Q: What does r²SCAN give for Si at the Al position (SiAl) in ScAl2N3 in No. 119 (1 out of 10)?
A: The theoretical widest gap near the Fermi level is 2.724 eV and the theoretical gap between filled and empty levels is 0.000 eV.

Q: What does vdW-DF2 give for Cl substituting for O (4-fold site) in KCrS2O8 in P-3 (1 in 24) (remark: doubtful)?
A: The theoretical widest gap near the Fermi level is 0.702 eV.

Q: What does HSE06 give for Li at the Ca position (LiCa) in Ca2FePbO6 in No. 14 (1 out of 8) (remark: not the ground state)?
A: The theoretical widest gap near the Fermi level is 1.078 eV, the theoretical gap between filled and empty levels is 1.078 eV, the net spin moment of the cell is 15 μB and the largest spin moment on one atom is 4.088 μB.

Task: estimate the RS-DDH result for neutral In on the Ga site (InGa) (site 2 of 3) in ordered In0.25Ga0.75N in No. 160 (32-site supercell).
Answer: theoretical widest gap near the Fermi level 1.638 eV and theoretical gap between filled and empty levels 1.638 eV
Measurements on In0.25Ga0.75N (alloy, wurtzite, P63mc) find a band gap of 2.71 eV (film, spectroscopic ellipsometry).

Task: estimate the HSE06 result for Rh at the Ca position (RhCa) in calcium orthostannate in No. 55 (1 out of 8) (remark: doubtful).
Answer: theoretical widest gap near the Fermi level 2.894 eV
As measured, undoped Ca2SnO4 (Pbam) has a band gap of 5.05 eV.

Q: What does HSE06 give for V2AgO6 in No. 2 (remark: doubtful)?
A: The theoretical widest gap near the Fermi level is 1.852 eV.

Q: What does PBEsol give for GaAl4As4Sb in No. 22?
A: The theoretical widest gap near the Fermi level is 0.831 eV and the theoretical gap between filled and empty levels is 0.831 eV.

Task: estimate the HSE06+D3(BJ) result for P at the S position (PS) (site 7 of 7) in Sn2Pt2S7Se in No. 6 (1 out of 14).
Answer: theoretical widest gap near the Fermi level 1.076 eV and theoretical gap between filled and empty levels 0.000 eV